TaTiAl6 (space group Cmme, No. 67), at 8 gigapascals
functional: DFT-PBEsol
volume: 15 Å³ per atom

Ta2Mo4C3 (space group C2/m, No. 12), C2/m configuration, 44% heteroatomic pairs
functional: DFT-PBEsol
volume: 13 Å³ per atom

Cd4S2SeTe (space group Pmm2, No. 25)
functional: DFT-PBEsol
volume: 28 Å³ per atom

CuAlS2 (space group P1)
functional: CHGNet 0.3.0+D3(BJ) (machine-learned potential)
volume: 18 Å³ per atom
experimental value: CuAlS2 (I-42d): volume 18.38 Å³/atom (diffraction)